When the Al4P2AsSb (11-20) surface (P3m1, No. 156) (10.0 Å film) is calculated with r2SCAN+rVV10, the E_surf is 0.78 J m-2.
We ran PET-MAD-S 1.6 (machine-learned potential) on SrRbCl2Br (P4/mbm, No. 127) and found that its ΔE_f is -2.53 eV atom⁻¹.
We ran DFT-r2SCAN on Sc substituting for Sn in Ca2SnO4 (Pbam) (1 in 4) and found that its net spin magnetization integrated over the cell is 1 μ_B and its largest local magnetic moment (spin contribution) is 0.263 μ_B.
We ran DFT-PBEsol on the Ni2PtRh (100) surface (I-4m2, No. 119) (5.5 Å film) and found that its E_vac − E_F is 5.20 eV.
We ran DFT-HSE06 on a neutral vacant Br site in NaO2Br (P21/c, No. 14) (32-atom cell, from the pure elements) (remark: doubtful: it includes the strain energy of another functional's geometry) and found that its ΔE_f is 1.29 eV.
When Hf3TiS2Se6 (C2/m) is calculated with rVV10, the cell volume per atom is 24.4 A^3/atom.
When Ir3Zr2Mg (P4/mmm, No. 123) is calculated with DFT-r2SCAN, the a-axis lattice constant is 3.323 Å, the c-axis length is 9.234 Å, the mass density is 12.76 g/cm^3, the mean NN distance is 2.788 Å and the closest atom–atom distance is 2.766 Å.
We ran OFR2 on a Sn atom occupying a Ga lattice site in Ga4Ir4Sr3 (I-42m, No. 121) (1 in 12) and found that its density of states within about 0.4 eV of the Fermi energy is 0.549 states/eV per atom.
We ran DFT-HSE06 on a Mn atom occupying an Ir lattice site in Cu3Au-type Ir3Ta (1 in 24) and found that its density of states within about 0.4 eV of the Fermi energy is 0.240 states/eV per atom, its spin polarisation in the vicinity of the Fermi level is 5.47 % and its largest local magnetic moment (spin contribution) is 3.843 μ_B.
When a neutral Ni vacancy (4-fold site) in IrNi3Ge2 (Pmc21) (24-atom cell) is calculated with DFT-r2SCAN, the density of states within about 0.4 eV of the Fermi energy is 0.415 states/eV per atom.
We ran AM05 on MgS (magnesium sulphide) (Cm, No. 8) and found that its harmonic average of the effective mass of holes over crystal directions is 0.759 mₑ.
We ran DFT-r2SCAN on a Nb atom occupying a vanadium lattice site in VCaB4 (P6/mmm, No. 191) (1 in 4) and found that its a-axis lattice constant is 3.063 Å, its c-axis length is 7.309 Å, its average nearest-neighbor distance at the 12-coordinate dopant site is 2.381 Å and its change in cell volume per atom is 2.352 %.
We ran DFT-r2SCAN on In2Ga3AlP4Sb2 (Cm) and found that its mixing energy relative to In5AlP4Sb2 and Ga5AlP4Sb2 in the Cm structure is 12.41 meV per atom.
When the RhFe5 (100) surface (C2/m, No. 12) (8.6 Å film) is calculated with DFT-PBEsol, the density of states within about 0.2 eV of the Fermi energy is 1.165 states/eV per atom, the spin polarisation in the vicinity of the Fermi level is -30.53 % and the largest local magnetic moment (spin contribution) is 2.955 μ_B.
When a neutral vacant O site in AgNO3 (silver(I) nitrate) (R-3c, No. 167) (30-atom cell) is calculated with DFT-HSE06, the avg. 1NN radial relaxation around the defect (+ outward, − inward) is -0.106 Å and the greatest distance moved by any host atom is 1.236 Å.
We ran r2SCAN+rVV10 on a P atom occupying an O lattice site (4-fold site) in TaLaBa2O6 (C2/m, No. 12) (1 in 24) and found that its calculated widest DOS gap near the Fermi level E_F is 1.290 eV and its calculated electronic gap between occupied and empty levels is 1.290 eV.
We ran r2SCAN+D4 on the Zn2Cs2STe2 (010) surface (C2/m, No. 12) (11.0 Å film) and found that its calculated direct gap E_g,dir is 2.478 eV.
We ran EV93 on a Li atom occupying a Pd lattice site in Ga2Au3Pd3 (P-62m, No. 189) (1 in 9) and found that its density of states within about 0.4 eV of the Fermi energy is 0.372 states/eV per atom.
When the (10-10) surface of Au2Cu (P-62m) (13.0 Å film) is calculated with vdW-DF-C09 (remark: doubtful: it includes the strain energy of another functional's geometry), the E_surf is 1.69 J m-2.
We ran DFT-r2SCAN on the Rh5Cr (010) surface (Cmmm, No. 65) (11.2 Å film) and found that its net magnetization is 0.21 μ_B/atom.
We ran DFT-HSE06 on the (10-10) surface of CaNi2Ga (P63/mmc) (7.1 Å film) (remark: doubtful: it includes the strain energy of another functional's geometry) and found that its E_surf is 1.48 J m-2.
We ran r2SCAN+D3(BJ) on a neutral vacant C site in CdAg3RbC6N6 (P312, No. 149) (34-atom cell) and found that its net spin magnetization integrated over the cell is 2 μ_B and its largest local magnetic moment (spin contribution) is 1.555 μ_B.
When pyrite-type GeN2 is calculated with DFT-HSE06, the a-axis lattice constant is 4.656 Å, the mass density is 6.621 g/cm^3, the mean NN distance is 1.628 Å and the mean bond length at the Ge site for 6-fold coordination is 2.001 Å. In experiments on it, a = 4.67 Å.
When the (111) surface of Ti6In2O (Fm-3m) (14.3 Å film) is calculated with DFT-PBEsol, the E_vac − E_F is 4.46 eV.